Simulation summary

K2Ti4O9 (C2/m)
functional: HSE06
calculated minimum direct band gap: 4.98 eV
theoretical density: 3.43 g/cm3
decomposition energy (negative if stable): -1 meV per atom
experiment: band gap = 3.54 eV (optical absorption edge)

ThP2S6 (P42/m)
functional: HSE06
calculated minimum direct band gap: 3.60 eV
theoretical density: 3.27 g/cm3
decomposition energy (negative if stable): -26 meV per atom

chalcopyrite copper aluminum diselenide
functional: HSE06
calculated minimum direct band gap: 2.33 eV
experiment: band gap = 2.72 eV (298 K, direct)

Na2MgGeTe4 (I-42m)
functional: HSE06
calculated minimum direct band gap: 0.95 eV

ZnGa2GeAs4 (I-42m)
functional: HSE06
calculated minimum direct band gap: 1.18 eV

strontium thiocyanate (Sr(SCN)2) (C2/c)
functional: HSE06
calculated minimum direct band gap: 5.05 eV

NaLaNb2O7 (I-4m2)
functional: HSE06
calculated minimum direct band gap: 3.33 eV

ordered CuAlSe1.5S0.5 (C2)
functional: HSE06
calculated minimum direct band gap: 2.51 eV